First-principles data

formula; space group; system; theory; volume per atom [Å^3/atom]; expt.
NaLi2BaH5; P4/mmm; -; r²SCAN; 12.5; -
PtRaSi; P-6m2, #187; -; r²SCAN; 26.8; -
Ir₄OSb₂Sn₂Zr₄; Cmm2, #35; without spin polarization; r²SCAN; 20.1; -
Ca3S2F2; R-3m; -; GGA-PBEsol; 18.5; -
NO₄PSr₃; C2/m, #12; -; r²SCAN; 14.3; -
antiperovskite CInLa₃; -; -; r²SCAN; 29.0; -
Cd₆PdRb₂; C2/m, #12; -; r²SCAN; 35.5; -
Cu₂S₂Sc; P-3m1, #164; -; r²SCAN+rVV10; 15.4; -
Mg3Pt2AuIn3; P-62m; -; r²SCAN; 19.2; -
BaCo₄HfP₄; P4/mmm, #123; -; r²SCAN; 15.1; -
marcasite FeS2; Pnnm; -; r²SCAN; 13.5; volume 13.61 Å³/atom (diffraction)
Cd₂F₆Hg; P-3m1, #164; -; r²SCAN+rVV10; 13.3; -